Ge5 Se4 Sn1 Te2 (space group Pmm2) | PBEsol | 589 nm reflectivity: 58.26 % | 589 nm refractive index: 3.433 | Im(ñ) at 589 nm: 3.639 | 193 nm refractive index: 0.766 | Im(ñ) at 193 nm: 2.201
Co3Mo3Pt2 (space group Pmm2) | r2SCAN | theoretical band gap: 0.00 eV
tetragonal tungsten bronze K3Li2Nb5O15 (space group P4/mbm), +1.5% biaxial strain parallel to (110) | PET-OMat-S+D3(BJ) (machine-learned potential) | E_strained − E_unstrained: 6.325 meV/atom | direction-averaged in-plane stress σ_ip (positive for tension): 5.037 GPa
C2 Ca1 (space group I4/mmm) | PET-OMAD-S (machine-learned potential) | volume: 15.4 Å^3/atom; vs lab value: C2 Ca1 (P-1): volume 16.32 Å³/atom (diffraction)
Ba2 Ga1 Sn2 (space group Cmc21) | r2SCAN | D_calc: 5.194 g/cm³ | nearest-neighbor distance averaged over all atoms: 3.068 Å | length of lattice vector a: 4.656 Å | unit-cell parameter b: 18.68 Å | cell parameter along the c axis: 8.555 Å | average Sn-site bond length (first coordination sphere): 3.288 Å
Al1 Au2 Ga1 S1 Se3 (space group P1), cell parameters taken from Ag2AlGaSSe3 | HSE06 | theoretical direct gap E_g,dir: 2.557 eV
BeSe (space group P-3m1) | HSE06+D3 | theoretical band gap: 3.78 eV; vs lab value: BeSe (F-43m): band gap 4.0 eV
Hf2 In1 V1 (space group P4/mmm), +1% biaxial strain in (001), no Poisson relaxation | PBEsol | 589 nm reflectivity: 50.69 % | 589 nm refractive index: 4.223 | Im(ñ) at 589 nm: 2.641 | 193 nm refractive index: 1.167 | Im(ñ) at 193 nm: 1.943
MgLa2Li3Al4 (space group P-4m2) | PET-OMAD-S (machine-learned potential) | ΔH_f: -0.12 eV/atom
Cu6S5Se (space group C222) | r2SCAN | ΔH_f: -0.28 eV/atom
Ge1 In1 P1 (space group P3m1), +1.5% biaxial strain parallel to (0001) | B1WC | theoretical band gap: 0.62 eV
PbGeSi (space group P-3m1) | mTASK (remark: doubtful) | electronic density of states near the Fermi level (within about 0.2 eV): 0.427 states/eV per atom
Cd1 Hg1 Mg4 Se6 (space group P1) | evGW0@r2SCAN | theoretical direct gap E_g,dir: 2.995 eV
C5 Fe1 O5 (space group C2/c) | HSE06+D3 | theoretical direct gap E_g,dir: 4.939 eV
Sn3Zn3SeTe5 (space group P2/m) | LDA (remark: doubtful: it includes the strain energy of another functional's geometry) | ΔH_f: -0.18 eV/atom
Fe1 Mn5 Pt6 (space group C2/m) | HSEsol (remark: not the ground state) | theoretical band gap: 0.00 eV
AgFe2GaTe4 (space group P1) | HSE06 (remark: not the ground state; doubtful: it includes the strain energy of another functional's geometry) | ΔH_f: -0.28 eV/atom
C3 Cr1 Ta1 W2 (space group R3m), under an applied pressure of 12 GPa | MGGAC | electronic density of states near the Fermi level (within about 0.2 eV): 0.490 states/eV per atom
Ag (space group Im-3m), +3.6% uniaxial strain along [001], other dimensions held | LDA | theoretical band gap: 0.00 eV; vs lab value: unstrained Ag (Fm-3m): band gap 0 eV (a metal, no gap)
C4 Fe1 O4 (space group Ibam), uniaxial strain ∥ [100]: -1% | optB88-vdW | theoretical band gap: 2.12 eV
La3RuAl (space group Fmmm) | r2SCAN | volume: 27.1 Å^3/atom
Ge7Sn (space group P-43m) | optB88-vdW (remark: doubtful: it includes the strain energy of another functional's geometry) | ΔH_f: 0.03 eV/atom
N2 O1 Ta1 Y1 (space group Fmmm) | HLE17 | theoretical band gap: 0.88 eV; vs lab value: N2 O1 Ta1 Y1 (alloy, Pnma): band gap 2.1 eV (diffuse reflectance)
TiAu2Zn (space group P4/mmm) | r2SCAN | electronic density of states near the Fermi level (within about 0.2 eV): 0.499 states/eV per atom | Fermi-surface average of v_F: 6.019 10⁵ m/s | spin polarization near the Fermi level: 33.19 % | largest local magnetic moment (spin contribution): 0.913 μ_B